We ran PET-OMat-S (machine-learned potential) on CrSi2-type TaGe2 and found that its elastic stiffness constant C44 is 89.55 GPa, its Poisson's ratio (Hill) is 0.251, its polycrystalline longitudinal elastic wave velocity v_l is 4.983 km/s, its polycrystalline shear wave velocity is 2.874 km/s and its Debye temperature Θ_D from the average sound velocity is 373.5 K.

When antiperovskite InLa3N (ε_biax = +4.5% in the (001) plane) is calculated with r2SCAN meta-GGA, the mean atomic volume is 28.9 Å3/atom. As measured, unstrained InLa3N (Pm-3m) has a volume of 26.96 Å³/atom (diffraction).

When Co7Fe (space group P-6m2) is calculated with DFT-LDA, the near-Fermi-level density of states (DOS, window half-width ≈ 0.2 eV) is 0.931 states/eV per atom, the spin polarisation near the Fermi level is -64.12 % and the highest spin moment of any atom is 2.504 μB.

We ran HSE06 hybrid DFT on La8Sb3As2S3 (space group C2/m) and found that its theoretical band gap is 0.00 eV.

We ran r²SCAN+rVV10 on Cu2GeSSe2 (space group Cmc2_1) (remark: doubtful) and found that its reciprocal of the direction-averaged inverse hole effective mass is 1.019 m_e.

We ran optB88-vdW on Ni2FeTe4 (space group C2/m) and found that its near-Fermi-level density of states (DOS, window half-width ≈ 0.2 eV) is 0.799 states/eV per atom, its spin polarisation near the Fermi level is -16.61 % and its highest spin moment of any atom is 0.674 μB.

We ran r2SCAN meta-GGA on B19 PtV (space group Pmma) (at 2.5 GPa) and found that its mean atomic volume is 13.9 Å3/atom. As measured, PtV (P4/mmm) at ambient pressure has a volume of 14.08 Å³/atom (diffraction).

When Te2SeSO8 (space group Cm) (uniaxial strain ε = -0.8% along [100]) is calculated with DD-r²SCANH, the theoretical min. direct gap is 5.304 eV.

When Zn2SeO (space group P-4m2) is calculated with PBEsol+U, the mean atomic volume is 15.2 Å3/atom.

We ran PET-OMat-S (machine-learned potential) on Y3Au2Pd3 (space group P-62m) and found that its elastic stiffness constant C44 is 36.69 GPa, its Poisson's ratio (Hill) is 0.375, its polycrystalline longitudinal elastic wave velocity v_l is 3.661 km/s, its polycrystalline shear wave velocity is 1.638 km/s and its Debye temperature Θ_D from the average sound velocity is 198.2 K.

We ran DFT (PBEsol) on Al3CuTi2 (space group P6_3/mmc) and found that its a-axis length is 5.129 angstrom, its unit-cell parameter c is 7.828 angstrom, its ρ is 4.474 g/cm^3, its average nearest-neighbor distance is 2.580 angstrom, its shortest Ti nearest-neighbour distance is 2.799 angstrom and its longest Ti bond length in the first coordination shell is 3.164 angstrom.

We ran PBEsol+DMFT on MoRh8 (space group I4/mmm) (-1% biaxial strain in the (001) plane) and found that its theoretical band gap is 0.00 eV.

We ran TASK on Ga4SbBi3 (space group P-43m) and found that its near-Fermi-level density of states (DOS, window half-width ≈ 0.2 eV) is 0.014 states/eV per atom.

When Al4Ga3N3As4 (space group Imm2) is calculated with DFT (PBEsol), the near-Fermi-level density of states (DOS, window half-width ≈ 0.4 eV) is 0.138 states/eV per atom.

When PtAgIr6 (space group P4/mmm) is calculated with BEEF-vdW, the formation enthalpy is 0.29 eV per atom.

We ran HSE06@PBE on Zr3N4 (space group Fd-3m) and found that its theoretical min. direct gap is 1.979 eV. In the lab, Zr3N4 (cubic (c-Zr3N4), I-43d) shows a band gap of 1.6 eV.

We ran DFT-LDA on ordered SnS1.5Se0.5 (space group C2/m) (remark: doubtful: it includes the strain energy of another functional's geometry) and found that its formation enthalpy is -0.47 eV per atom.

When Ni4YMg (space group F-43m) is calculated with DFT-LDA, the formation enthalpy is -0.43 eV per atom.

When Rh3Ru5 (space group Im-3m) is calculated with HISS, the total magnetic moment per atom is 2.15 μB per atom.

When Ti3VC2P2 (space group P-3m1) is calculated with r2SCAN meta-GGA, the ρ is 4.790 g/cm^3, the average nearest-neighbor distance is 2.221 angstrom, the a-axis length is 3.155 angstrom and the unit-cell parameter c is 22.57 angstrom.

We ran DFT (PBEsol) on Ga3B3As4Sb2 (space group P3m1) and found that its formation enthalpy is 0.16 eV per atom.

When InNiSr (space group Pnma) is calculated with HSEsol+SOC, the near-Fermi-level density of states (DOS, window half-width ≈ 0.4 eV) is 0.495 states/eV per atom.

We ran PET-OMat-S (machine-learned potential) on Sn2Ni2Au7Sb (space group P-3m1) (at 12 GPa) and found that its mean atomic volume is 16.8 Å3/atom.

We ran HSE06 hybrid DFT on ordered MoTe1.25S0.75 (space group Cm) (+3% [001]/[010] shear strain) and found that its theoretical min. direct gap is 1.386 eV.